Q: What does DFT (r2SCAN) give for VMoN2 (space group #187)?
A: The cell volume per atom is 9.3 Å³/atom.

Q: What does DFT (r2SCAN) give for Pd2Ga2O7 (space group #12)?
A: The cell volume per atom is 13.1 Å³/atom.

Q: What does r2SCAN+U give for Ag4Mn3O8 (space group #92)?
A: The cell volume per atom is 11.9 Å³/atom.

Q: What does r2SCAN+rVV10 give for GeTe (space group P63mc)?
A: The cell volume per atom is 28.4 Å³/atom.
Experiment gives GeTe (Fm-3m) a volume of 27.27 Å³/atom (diffraction).

Task: estimate the r2SCAN+rVV10 result for MgGeSe3 (space group #6).
Answer: cell volume per atom 24.9 Å³/atom

Task: estimate the DFT (r2SCAN) result for Pt2Ag2Be (space group P63/mmc).
Answer: cell volume per atom 14.6 Å³/atom

Q: What does r2SCAN+D4 give for HfI2 (space group #194)?
A: The cell volume per atom is 30.5 Å³/atom.

Task: estimate the r2SCAN+U result for FeVO4 (space group P-1).
Answer: cell volume per atom 10.0 Å³/atom
As measured, FeVO4 (Cmcm) has a volume of 11.86 Å³/atom (diffraction).

Q: What does r2SCAN+rVV10 give for K2Hg3Cd3PoTe6 (space group #174)?
A: The cell volume per atom is 33.8 Å³/atom.

Q: What does DFT (r2SCAN) give for Sc7ZrO4 (space group #1)?
A: The cell volume per atom is 15.6 Å³/atom.

Task: estimate the DFT (r2SCAN) result for ordered Zr0.875Ti0.125N (space group #225).
Answer: cell volume per atom 11.8 Å³/atom

Task: estimate the DFT (r2SCAN) result for Na2AuP (space group #63).
Answer: cell volume per atom 21.3 Å³/atom

Task: estimate the HSEsol result for YBiO3 (space group R3c).
Answer: cell volume per atom 15.5 Å³/atom

Task: estimate the DFT (r2SCAN) result for Mg4Ag3AuSb4 (space group I-4c2).
Answer: cell volume per atom 22.4 Å³/atom

Task: estimate the DFT (r2SCAN) result for SrIr2O6 (space group P-31m).
Answer: cell volume per atom 14.1 Å³/atom

Task: estimate the DFT (r2SCAN) result for Ag2CuTaTe4 (space group P-42m).
Answer: cell volume per atom 30.9 Å³/atom

Q: What does DFT (r2SCAN) give for Pd7Ga2O10 (space group #12)?
A: The cell volume per atom is 12.4 Å³/atom.

Task: estimate the vdW-DF-cx result for Na3PdC2 (space group #166).
Answer: cell volume per atom 19.4 Å³/atom

Q: What does r2SCANh give for ZnGe5As2 (space group #115)?
A: The cell volume per atom is 22.6 Å³/atom.

Q: What does DFT (r2SCAN) give for Ti2BN (space group #63)?
A: The cell volume per atom is 10.1 Å³/atom.

Q: What does DFT (r2SCAN) give for Pd3PtZn4 (space group I4/mmm)?
A: The cell volume per atom is 14.0 Å³/atom.

Task: estimate the r2SCAN+rVV10 result for ordered AgInTe1.5S0.5 (space group #5).
Answer: cell volume per atom 30.8 Å³/atom

Task: estimate the r2SCAN+rVV10 result for CdAl2SiN4 (space group #62).
Answer: cell volume per atom 11.3 Å³/atom

Task: estimate the DFT (PBEsol) result for Mg8Ag3In3 (space group #123).
Answer: cell volume per atom 20.6 Å³/atom

Task: estimate the r2SCANh result for LuNb3O6 (space group #193).
Answer: cell volume per atom 12.4 Å³/atom

Task: estimate the hybrid DFT (HSE06) result for Y2MoO6 (space group #68).
Answer: cell volume per atom 12.9 Å³/atom
In experiments on Y2MoO6 (C2/c), the volume is 12.70 Å³/atom (diffraction).

Task: estimate the DFT (r2SCAN) result for YSbO4 (space group #15).
Answer: cell volume per atom 12.4 Å³/atom

Task: estimate the DFT (r2SCAN) result for Fe3Sn (space group Pm-3m).
Answer: cell volume per atom 14.0 Å³/atom
Experimentally, Fe3Sn (P63/mmc) has a volume of 13.98 Å³/atom (diffraction).

Task: estimate the DFT (PBEsol) result for Po2Te3 (space group #152).
Answer: cell volume per atom 33.7 Å³/atom

Q: What does DFT (PBEsol) give for tetragonal WB?
A: The cell volume per atom is 10.3 Å³/atom.
Experimentally, it has a volume of 10.27 Å³/atom (diffraction).

Q: What does DFT (r2SCAN) give for ordered Na0.5Li0.5Br0.5Cl0.5 (space group #160)?
A: The cell volume per atom is 27.2 Å³/atom.

Task: estimate the DFT (r2SCAN) result for W5Mo4Re3C12 (space group #123).
Answer: cell volume per atom 12.1 Å³/atom